At the HSE06+D3 level, indium monosulfide in P63/mmc (2 GPa) shows a (V − V0)/V0 of -6.705 %.

According to r²SCAN, Ba2LaNbO6 in C2/m has a compression modulus of 130 GPa.

According to GGA-PBEsol, Ga5AlP2As4 in Pmm2 (+3.6% shear deformation between [010] and [001]) has an electron band mass of 0.07 m₀.

At the r2SCAN+SOC level, YRh2B2C in I4/mmm shows a volume of 12.2 Å^3/atom.

At the SevenNet-l3i5 (machine-learned potential) level, BaSrCu2Se2F2 in P4mm (remark: without LO-TO splitting) shows an ω_max(Γ) of 267 cm-1.

At the MVS level, Al2Ti2O7 in C2/c (uniaxial strain ε = +1.5% along [001]) shows a calculated band-gap energy of 4.27 eV.

According to MACE-MPA-0 (machine-learned potential), Nb2Rh2GaBi in I-42d (remark: without LO-TO splitting) has an ω_max(Γ) of 216 cm-1.

In experiments on unstrained As2S3 (monoclinic alpha (orpiment), P21/c), the band gap is 2.7 eV (optical absorption). According to TM, orpiment (As2S3) in P21/c (-2.4% uniaxial strain along [001]) has a calculated band-gap energy of 1.94 eV.

According to GGA-PBEsol, RuCu2Al4 in Cmmm has an elastic Debye temperature θD of 519.6 K.

According to DD-r2SCANH, NaMgYI6 in P312 (on the lattice of NaMgBiI6) has a calculated band-gap energy of 4.88 eV.

According to r²SCAN, Zr5Zn2C3 in R-3m has a volume of 16.3 Å^3/atom.

At the HSE06+D3 level, PS3F in Pc (under biaxial strain of +3.6% in the (100) plane, other dimensions fixed) shows a mean nearest-neighbour (NN) spacing of 1.816 Å, a shortest bond length from S to its first coordination sphere of 1.889 Å and a distance from sulfur to the furthest atom in its first coordination sphere of 2.119 Å.

According to HSE, W2GaC in R-3m (on the lattice of Nb2GaC) has a C44 of -159.4 GPa.

According to BEEF-vdW, RuAu7 in I4/mmm has a magnetic moment of 0.00 μ_B/atom.

Experiment gives unstrained CrSi (P213) a band gap of 0 eV (metallic, no gap). At the BEEF-vdW level, FeSi-type chromium monosilicide (+1.5% (111) biaxial strain) shows a calculated band-gap energy of 0.00 eV.

According to MACE-MPA-0 (machine-learned potential), YZr2Co2 in I4/mmm has a formation energy of -0.22 eV per atom.

At the HSE level, MgSn3PbSe5 in Cm (+1% uniaxial deformation along [001], cell otherwise fixed) shows a mean nearest-neighbour (NN) spacing of 2.829 Å, a shortest bond length from Mg to its first coordination sphere of 2.742 Å and a distance from magnesium to the furthest atom in its first coordination sphere of 2.892 Å.

At the GGA-PBEsol level, PdNi2Sn in P4/mmm shows a crystal density of 10.47 g/cc, a mean nearest-neighbour (NN) spacing of 2.663 Å, an a of 3.835 Å, a c lattice constant of 3.695 Å and a Pd-site bond length averaged over the 12 nearest neighbours of 2.679 Å.

At the r²SCAN level, MgZn5S6 in C222 shows an E_onset (α = 10 μm⁻¹) of 4.260 eV, a spectral reflectance at 589 nm of 17.20 %, a real refractive index (589 nm) of 2.417, an extinction coefficient at 589 nm of 0.000 and a real refractive index (193 nm) of 3.040.

In the lab, unstrained TaS2 (Fmm2) shows a volume of 35.06 Å³/atom (diffraction). At the rev-vdW-DF2 level, tantalum disulfide in R-3m (uniaxial strain ε = -2% along [11-20]) shows a volume of 19.3 Å^3/atom.

At the GGA-PBEsol level, Ba3As2N in P-62m (remark: without LO-TO splitting) shows an ω_max(Γ) of 583 cm-1.

According to r2SCAN+D3(BJ), C11H12FIN4O3 in P1 (remark: without LO-TO splitting) has an ω_max(Γ) of 3726 cm-1.

At the r²SCAN level, ZrPtGe2 in P4/nmm shows a volume of 17.4 Å^3/atom.

At the r2SCAN+rVV10 level, MgTiFe4 in F-43m (+1% uniaxial deformation along [111], cell otherwise fixed) (remark: doubtful) shows a magnetic moment of 1.25 μ_B/atom.

At the DD-PBE0 level, CaPbSeO6 in P312 shows a calculated smallest direct gap of 3.811 eV.

At the PET-OMAD-S (machine-learned potential) level, Na2BePbP2 in P3m1 (-1% (0001) biaxial strain) shows a volume of 21.1 Å^3/atom.

At the TASK level, Fe2Co3 in P3m1 (uniaxial strain ε = -1% along [0001]) shows a calculated band-gap energy of 0.00 eV.

At the GGA-PBEsol level, MoCoGaC in P63mc shows an elastic Debye temperature θD of 498.1 K.

At the HSE06+D3(BJ) level, C46H26Br6N8O12 in P-1 (1 GPa) shows a calculated smallest direct gap of 2.240 eV.

According to r²SCAN, TlYbSe2 in P63/mmc (lattice parameters set to CsYbSe2 values) (remark: 4f levels left out) has a directionally averaged hole effective mass (harmonic mean) of 0.369 m₀.

According to MACE-MPA-0 (machine-learned potential), MgNiGaO4 in Imma (+1% (100) biaxial strain) has a strain energy of 1.887 meV per atom and an avg. in-plane stress (+ = tension) of 2.907 GPa.

At the HSE level, Ti4CN in Cmmm shows a calculated band-gap energy of 0.00 eV.